Task: estimate the vdW-DF-cx result for the (010) surface of hafnium titanate (HfTiO₄) (#7) (15.0 Å slab).
Answer: valence band maximum below the vacuum level 7.36 eV

Task: estimate the DFT (PBEsol) result for manganosite (manganese monoxide) (remark: not the ground state; doubtful).
Answer: enthalpy of formation -1.22 eV atom⁻¹
Experiment gives it a formation enthalpy of -384.9 kJ/mol, or -1.9948 eV/atom (298 K, nonstoichiometric compound).

Q: What does DFT (PBE) give for a (110) slab of iron (Fe) (ca. 10 Å thick, outermost iron exchanged for cobalt)?
A: The vacuum work function is 4.78 eV.

Q: What does r2SCAN meta-GGA give for the (110) surface of PtSn4 (Ccce) (11.2 Å film)?
A: The vacuum work function is 4.22 eV.
In experiments on PtSn4 (orthorhombic PtSn4, Ccce), the work function is 4.7 eV (film, (010) face, photoemission secondary electron cut-off).